Calculated properties

| Crystal | Symmetry | System | Theory | Computed bandgap energy [eV] | experimental value |
|---|---|---|---|---|---|
| titanium dioxide-II | Pbcn, No. 60 | (100) surface plane, film 9.1 angstroms in thickness | DFT-PBEsol | 2.43 | TiO2 (Pbcn): band gap 3.18 eV (powder, nanostructure, valence-loss EELS and UV-VIS diffuse reflectance) |